First-principles data

According to LDA, C$_{8}$H$_{9}$NTe (P-1) (remark: doubtful: it includes the strain energy of another functional's geometry) has a formation energy of -0.03 eV/atom. According to GGA-PBEsol, ordered Zn$_{0.4}$Cd$_{0.6}$S$_{0.6}$Se$_{0.4}$ (Imm2) has an electron effective mass of 0.10 m_e. At the GGA-PBEsol level, manganese selenide (MnSe) (P6$_{3}$/mmc) (remark: not the ground state) shows a volume of 17.3 Å³/atom. As measured, MnSe (P63mc) has a volume of 24.70 Å³/atom (diffraction). At the r²SCAN+rVV10 level, HNiTe2 (Pmn21) (remark: doubtful: two programs disagree under rev-vdW-DF2) shows a volume of 20.8 Å³/atom. At the GGA-PBEsol level, CdFeIr2 (Fm-3m) shows a bulk modulus of 231 GPa. According to DD-RSH-CAM, AgRbK$_{2}$Cl$_{4}$ (P2/m) has a theoretical smallest direct gap of 6.973 eV and a median energy of the optical transitions of 14.27 eV. At the LDA level, Cs$_{2}$FeF$_{6}$ (P-3m1) (spins alternating (0001) planes) shows a magnetic moment of 0.01 μB/atom. At the vdW-DF-cx level, SrMg$_{2}$Ir$_{4}$Si$_{4}$ (I-42m) (-3% uniaxial strain along [100], other dimensions held) shows a density of states within about 0.4 eV of the Fermi level of 0.375 states/eV per atom. According to r²SCAN, NaScTe$_{2}$ (R-3m) has a lattice constant a of 4.235 Å, a lattice constant c of 22.36 Å, a density of 4.635 g/cm³ and a mean distance to the nearest neighbour of 3.015 Å. At the LDA level, Sc$_{6}$AlSn (P4/mmm) shows a density of states within about 0.2 eV of the Fermi level of 1.698 states/eV per atom. According to GGA-PBEsol, NiAg$_{2}$Cu$_{2}$Ir$_{2}$ (P1) (P1 order with 46% unlike pairs) has a theoretical band gap of 0.00 eV. According to GGA-PBEsol, Pt2PdCo3 (P3m1) has an elastic constant C13 of 144.8 GPa, an elastic constant C33 of 406.6 GPa, an elastic constant C44 of 82.33 GPa, a largest spin moment on one atom of 1.964 μB, a Poisson's ratio (Hill average) of 0.307 and a longitudinal speed of sound in a polycrystal of 5.187 km/s. At the GGA-PBEsol level, Ba$_{4}$ZrTaRu$_{2}$O$_{12}$ (R-3m) (+1% biaxial strain in the (0001) plane) (remark: doubtful: the average over energy may be far from the value at the Fermi level itself, and can even change the other way) shows a density of states within about 0.4 eV of the Fermi level of 0.292 states/eV per atom and a spin polarisation near the Fermi level of -63.95 %. According to r²SCAN+D3(BJ)-ATM+SOC, C$_{14}$H$_{24}$Si$_{2}$ (C2/m) has a theoretical smallest direct gap of 4.944 eV. According to r²SCAN, chalcopyrite cadmium germanium phosphide (I-42d) (+4.5% biaxial strain in the (001) plane) has an energy relative to the unstrained cell of 24.56 meV/atom and a mean in-plane stress, positive in tension of 3.707 GPa. At the GGA-PBEsol level, VNi$_{6}$Ge$_{6}$ (P6/mmm) shows a density of 8.452 g/cm³, a mean distance to the nearest neighbour of 2.425 Å, a lattice constant a of 4.985 Å, a lattice constant c of 7.659 Å and a mean distance from the V site to its 20 nearest neighbours of 2.999 Å. According to GLLB-SC, PbHgZn$_{2}$Te$_{2}$Se$_{2}$ (P1) has a theoretical band gap of 1.19 eV. According to BEEF-vdW, TiSn2NbTe8 (P3m1) has a formation energy of -0.26 eV/atom. At the TM level, LaYSn2Sb2O12 (P31m) (+2.25% biaxial strain in the (0001) plane, other dimensions held) shows a theoretical smallest direct gap of 2.111 eV. At the rVV10 level, CH$_{3}$N$_{3}$O$_{2}$Se (P-1) (at 8 GPa) (remark: without LO-TO splitting) shows a highest zone-center phonon of 3159 cm-1. According to r²SCAN+rVV10, C$_{3}$H$_{3}$BrN$_{2}$O$_{3}$ (P2$_{1}$/m) (+1% biaxial strain in the (001) plane, other dimensions held) has a theoretical band gap of 3.30 eV. At the GGA-PBEsol level, Lu$_{2}$CN$_{2}$O$_{2}$ (P6$_{3}$/mmc) (on the lattice of In2CN2O2) shows an electron effective mass of 0.66 m_e. At the HSE06 level, Ca$_{5}$PdAg$_{4}$ (P4/mmm) shows a density of states within about 0.2 eV of the Fermi level of 0.465 states/eV per atom, a shear modulus (Hill average) of 18.64 GPa, a Young's modulus (Hill average) of 48.14 GPa, an elastic constant C11 of 62.48 GPa, an elastic constant C12 of 26.04 GPa and an elastic constant C13 of 28.32 GPa. At the r²SCAN level, Al$_{5}$Sb$_{3}$Te$_{3}$ (Pmm2) (+1% biaxial strain in the (001) plane) shows an energy relative to the unstrained cell of 1.361 meV/atom and a mean in-plane stress, positive in tension of 0.692 GPa. At the PET-MAD-S 1.6 (machine-learned potential) level, Au$_{3}$Ag$_{2}$Zn (Cmmm) (-1.5% uniaxial strain along [100]) shows an energy relative to the unstrained cell of 0.586 meV/atom and a uniaxial stress, positive in tension of -0.709 GPa. At the PET-OMat-S (machine-learned potential) level, ordered Sn$_{0.375}$Ge$_{0.375}$Si$_{0.25}$ (R3m) shows an elastic constant C44 of 25.79 GPa, a Poisson's ratio (Hill average) of 0.265, a Vickers hardness (empirical estimate) of 4.176 GPa, a longitudinal speed of sound in a polycrystal of 4.250 km/s, a transverse speed of sound in a polycrystal of 2.404 km/s and an elastic Debye temperature of 264.2 K. According to MACE-MPA-0 (machine-learned potential), Co$_{2}$Pd (P-3m1) has a formation energy of 0.08 eV/atom. According to PET-OMat-S (machine-learned potential), Sc$_{4}$SbTe$_{4}$ (I4/m) has a formation energy of -1.11 eV/atom. At the GGA-PBEsol level, La3AsS3 (P21/m) (+1.6% uniaxial strain along [001]) shows a volume of 28.2 Å³/atom. At the GGA-PBEsol level, IrCo$_{2}$ (Fd-3m) shows an elastic constant C44 of 98.70 GPa, a largest spin moment on one atom of 1.810 μB, a Poisson's ratio (Hill average) of 0.344, a longitudinal speed of sound in a polycrystal of 5.228 km/s, a transverse speed of sound in a polycrystal of 2.548 km/s and an elastic Debye temperature of 374.8 K. At the vdW-DF2 level, MgTiCdGa (Pmmm) shows a reflectance at 589 nm of 53.03 %, a refractive index at 589 nm of 3.869, an extinction coefficient at 589 nm of 3.040, a refractive index at 193 nm of 0.385 and an extinction coefficient at 193 nm of 2.110. At the HSEsol level, AlB$_{7}$P$_{6}$As$_{2}$ (P3m1) shows a density of states within about 0.4 eV of the Fermi level of 0.122 states/eV per atom.